* Sc2Te3, ultrathin sheet: PET-MAD-S 1.6 (machine-learned potential) average two-dimensional elastic modulus E_2D 71.21 N/m
* face-centered cubic Zr: MACE-MPA-0 (machine-learned potential) isotropic shear modulus μ (Hill approximation) 19.95 GPa, Hill Young's modulus E_H 55.41 GPa, elastic modulus C11 91.10 GPa, elastic modulus C12 78.93 GPa, elastic modulus C44 41.64 GPa, VRH Poisson's ratio 0.389 [lab value: Zr (P63/mmc): Young's modulus 96.6 GPa (sound velocities), Poisson's ratio 0.33 (298 K, crystal bar); Zr (hexagonal, P63/mmc): shear modulus 33 GPa]
* zinc-blende AlAs (space group #216): GW (G0W0 from LDA) theoretical E_gap 1.92 eV [lab value: band gap 2.16 eV (approximate)]
* wurtzite BeS (space group #186): SevenNet-0 (machine-learned potential) elastic modulus C44 43.87 GPa
* LaMn2Ag3 (space group P6/mmm): PBE ΔE_f 0.04 eV/atom
* gamma-Ge3N4: GLLB-SC m_e* 0.18 m_e
* Pd5CuSn6 (space group P-3m1): LDA average DOS within approximately ±0.4 eV of the Fermi level 0.400 states/eV per atom
* Fe7Co (space group #187), under 4 GPa: r2SCAN unit-cell parameter a 4.847 angstrom, c-axis lattice parameter 3.833 angstrom, density 9.581 g/cm3, mean nearest-neighbor separation 2.372 angstrom, ⟨d_NN⟩ (Co site, 12-fold coordination) 2.397 angstrom
* wurtzite ZnSe, +1.5% (0001) biaxial strain, out-of-plane dimension fixed: HSE06@PBE theoretical minimum direct energy gap 2.299 eV [lab value: unstrained ZnSe (wurtzite, P63mc): band gap 2.83 eV (300 K, direct)]
* MgZn2O3 (space group Cm), Cm order with 44% unlike pairs: PBE (remark: doubtful: it includes the strain energy of another functional's geometry) ΔE_f -1.78 eV/atom
* Mn2CoNi (space group #47), under 4 GPa: PBE unit-cell parameter a 2.488 angstrom, lattice constant b 3.536 angstrom, c-axis lattice parameter 4.980 angstrom, density 8.624 g/cm3, mean nearest-neighbor separation 2.470 angstrom, shortest Ni–neighbor distance in the first coordination shell 2.488 angstrom
* CsFeS2 (space group #71), biaxially strained by +1.5% in the (001) plane: PBE unit-cell parameter a 5.407 angstrom, lattice constant b 7.328 angstrom, c-axis lattice parameter 12.34 angstrom, density 3.437 g/cm3, mean nearest-neighbor separation 2.548 angstrom, shortest Fe–neighbor distance in the first coordination shell 2.216 angstrom [lab value: CsFeS2 (Immm): a = 5.42, b = 7.13, c = 11.92 Å (diffraction, on the paper's own axes); unstrained CsFeS2 (Immm): density 3.64 g/cm³ (X-ray density, X-ray diffraction)]
* GaAl2N3 (space group #8), +1.5% (010) biaxial strain, out-of-plane dimension fixed: PET-OMAD-S (machine-learned potential) elastic strain energy 6.662 meV atom⁻¹, average in-plane stress (tensile positive) 6.446 GPa
* NbMo2ReS8 (space group #187), biaxially strained by -1% in the (0001) plane: PBE+D3(BJ) volume 17.3 Å3/atom
* Co2ZrSi6 (space group #139): SevenNet-0 (machine-learned potential) lowest ω_opt(Γ) (< 0 if imaginary) 87.66 1/cm
* YNi2P2 (space group #139): PBE ΔE_f -1.03 eV/atom
* PtCo3Ge2Si2 (space group Pm), +2% uniaxial strain along [001]: TPSS average DOS within approximately ±0.2 eV of the Fermi level 0.345 states/eV per atom
* Mn2PI (space group #166): PBE net magnetic moment μ 0.00 μB/atom
* CuInTe2 (space group #122): PET-MAD-S 1.6 (machine-learned potential) volume 30.3 Å3/atom [lab value: volume 29.33 Å³/atom (diffraction)]
* alpha-PbO2-type SnO2 (space group Pbcn): PBE (remark: doubtful) static ε_r 13.3 [lab value: SnO2 (P42/mnm): static permittivity 9 (ceramic)]
* Ag2CuSn (space group #156): PBE average DOS within approximately ±0.2 eV of the Fermi level 0.307 states/eV per atom, average Fermi velocity 10.59 10⁵ m/s
* GeSi2O6 (space group C2): PBEsol volume 13.1 Å3/atom
* rock-salt ScAs (space group #225), biaxially strained by -2% in the (001) plane: PET-OMat-S (machine-learned potential) elastic strain energy 11.45 meV atom⁻¹, average in-plane stress (tensile positive) -4.671 GPa
* Na2SnWO6 (space group R-3), +1.5% biaxial strain in the (0001) plane: PET-OMAD-S (machine-learned potential) elastic strain energy 4.382 meV atom⁻¹, average in-plane stress (tensile positive) 3.861 GPa